Computed values

Experiment gives unstrained BaZrO3 (cubic perovskite, Pm-3m) a highest zone-centre phonon of 516 cm⁻¹ (single crystal, infrared reflectivity with Kramers-Kronig analysis). At the DFT-PBEsol level, cubic BaZrO$_{3}$ (-1% equibiaxial strain in (110)) (remark: without LO-TO splitting) shows a highest-frequency Γ mode without LO–TO splitting of 534 1/cm.
According to SevenNet-l3i5 (machine-learned potential), Ta$_{2}$CrMn [Fm$\bar{3}$m] (remark: without LO-TO splitting) has a highest-frequency Γ mode without LO–TO splitting of 223 1/cm.
According to DFT-PBEsol, Sc$_{4}$TiCd$_{5}$ [P4/mmm] (remark: without LO-TO splitting) has a highest-frequency Γ mode without LO–TO splitting of 197 1/cm.
At the rVV10 level, C$_{8}$H$_{8}$N$_{2}$O$_{2}$ [C2/c] (under 1.5 GPa pressure) (remark: without LO-TO splitting) shows a highest-frequency Γ mode without LO–TO splitting of 3141 1/cm.
According to DFT-PBEsol, Hf$_{2}$NbGa [Cmcm] (remark: without LO-TO splitting) has a highest-frequency Γ mode without LO–TO splitting of 201 1/cm.
According to PET-OMat-S (machine-learned potential), FeSe$_{4}$ [C2/m] (remark: without LO-TO splitting) has a highest-frequency Γ mode without LO–TO splitting of 256 1/cm.
At the PET-OMat-S (machine-learned potential) level, ordered Hf$_{0.2}$Ti$_{0.8}$C [R$\bar{3}$m] (remark: without LO-TO splitting) shows a highest-frequency Γ mode without LO–TO splitting of 698 1/cm.
According to PET-OMat-S (machine-learned potential), CoNi$_{5}$ [C2/m] (remark: without LO-TO splitting) has a highest-frequency Γ mode without LO–TO splitting of 296 1/cm.